PET-MAD-S 1.6 (machine-learned potential) predicts that PtPd5 in C2/m has a mean atomic volume of 14.9 Å3/atom. r2SCAN+SOC gives the MoIr₃(0001) surface in P6₃/mmc, No. 194 (4.4-Å-thick slab) a work function Φ of 5.21 eV. As measured, ScAgGe (P-62m) has a = 6.865 Å (Guinier powder X-ray diffraction). r²SCAN predicts that ScAgGe in P-62m has an a of 6.888 Å, a unit cell dimension c of 4.030 Å, a density of 6.782 g/cm3, an average nearest-neighbor distance of 2.704 Å and a minimum interatomic distance of 2.613 Å. HSE gives the Zr₄Co(010) surface in Ibam, No. 72 (18.9-Å-thick slab) a density of states within about 0.2 eV of the Fermi energy of 0.702 states/eV per atom.